At the GGA-PBEsol level, Ti4AlN3 MAX phase shows a volume of 11.1 A^3/atom. As measured, it has a volume of 11.33 Å³/atom (diffraction).
At the GGA-PBEsol level, trigonal Mg3CdZn2Te6 (No. 156) shows a volume of 32.2 A^3/atom.
According to r²SCAN, hexagonal CdTe (No. 186) has a volume of 35.0 A^3/atom. Experiment gives CdTe (F-43m) a volume of 34.01 Å³/atom (diffraction).
At the GFN1-xTB (tight binding) level, orthorhombic ordered GaP0.5As0.5 (No. 26) (+1.2% uniaxial strain along [010]) shows a volume of 23.3 A^3/atom.
According to SevenNet-0 (machine-learned potential), rhombohedral AgCrS2 (No. 160) (-0.75% uniaxial strain along [1-100]) has a volume of 18.5 A^3/atom. Measurements on unstrained AgCrS2 (R3m) find a volume of 18.11 Å³/atom (diffraction).
At the rSCAN level, cubic Nb6AlSb (No. 200) shows a volume of 18.1 A^3/atom.
According to PET-OMat-S (machine-learned potential), tetragonal MnFeAs (No. 129) has a volume of 13.6 A^3/atom. Measurements on it find a volume of 14.00 Å³/atom (diffraction).
According to rSCAN, orthorhombic GeNb3C3Sn (No. 25) has a volume of 16.9 A^3/atom.
At the GFN1-xTB (tight binding) level, rhombohedral AlGa3SbP3 (No. 160) shows a volume of 23.4 A^3/atom.
According to GGA-PBE, rhombohedral CrGeSeTe (No. 160) has a volume of 23.2 A^3/atom.
At the MACE-MPA-0+D3(BJ) (machine-learned potential) level, YSc2In2N5 (Immm) (+1.6% biaxial strain in the (001) plane) shows a volume of 12.7 A^3/atom.
At the GGA-PBEsol level, rhombohedral ordered Cd3P1.5As0.5 (No. 166) shows a volume of 23.6 A^3/atom.
At the GGA-PBEsol level, hexagonal Nb6AlSiC4 (No. 187) shows a volume of 13.0 A^3/atom.
At the PET-OMat-S (machine-learned potential) level, orthorhombic Hf2ZrNbO8 (No. 38) shows a volume of 11.2 A^3/atom.
According to SevenNet-l3i5 (machine-learned potential), antiperovskite Co3InN (+2% uniaxial strain along [111]) has a volume of 11.5 A^3/atom.
At the GGA-PBE level, monoclinic Pb3Se2Te (No. 15) shows a volume of 31.8 A^3/atom.
At the GGA-PBE level, monoclinic TiVGeSi3 (No. 5) (-1.2% uniaxial strain along [100]) shows a volume of 13.8 A^3/atom.
At the GGA-PBEsol level, monoclinic Au2Ag3In5Ga2 (No. 8) shows a volume of 20.3 A^3/atom.
According to MACE-MPA-0 (machine-learned potential), cubic NiBi (No. 225) has a volume of 20.4 A^3/atom.
At the LDA level, monoclinic MoCrC2Se2 (No. 10) shows a volume of 13.9 A^3/atom.
According to GGA-PBE, tetragonal Ca3Cu2O4Cl2 (No. 139) (+0.5% biaxial strain in the (001) plane) has a volume of 15.0 A^3/atom.
At the GGA-PBEsol level, LiAgGa2S4 (I-42m) (+2.4% biaxial strain in the (001) plane) shows a volume of 20.5 A^3/atom.
According to SevenNet-l3i5 (machine-learned potential), orthorhombic SnHf2SiO8 (No. 47) has a volume of 11.6 A^3/atom.
At the GGA-PBEsol level, orthorhombic ordered Zr0.25Ti0.75Si2 (No. 38) (+0.8% uniaxial strain along [010]) shows a volume of 14.6 A^3/atom.
At the MACE-MPA-0 (machine-learned potential) level, trigonal PbSi2Ge3 (No. 156) (+1.5% biaxial strain in the (0001) plane) shows a volume of 25.2 A^3/atom.
At the GGA-PBEsol level, monoclinic Cd2MnZnTe4 (No. 8) (+1% uniaxial strain along [100]) shows a volume of 31.7 A^3/atom.
At the GGA-PBE level, hexagonal ordered Ge0.5Si0.5O2 (No. 173) (-0.5% biaxial strain in the (0001) plane) shows a volume of 16.9 A^3/atom.
According to GGA-PBE, hexagonal TaN (No. 194) has a volume of 10.7 A^3/atom. Experimentally, TaN (P63/mmc) has a volume of 9.89 Å³/atom (diffraction).
At the CHGNet 0.3.0 (machine-learned potential) level, orthorhombic Y2Re4SiGeC2 (No. 38) (-0.8% biaxial strain in the (001) plane) shows a volume of 16.0 A^3/atom.
According to TPSS, NaI (Fm-3m) (-1% biaxial strain in the (111) plane) has a volume of 34.0 A^3/atom. Experimentally, unstrained NaI (Fm-3m) has a volume of 33.90 Å³/atom (diffraction).
According to RPBE, W2SiGe3 (Amm2) has a volume of 15.4 A^3/atom.
At the r²SCAN level, monoclinic Ta8CN7 (No. 6) (-1.5% uniaxial strain along [100]) shows a volume of 13.0 A^3/atom.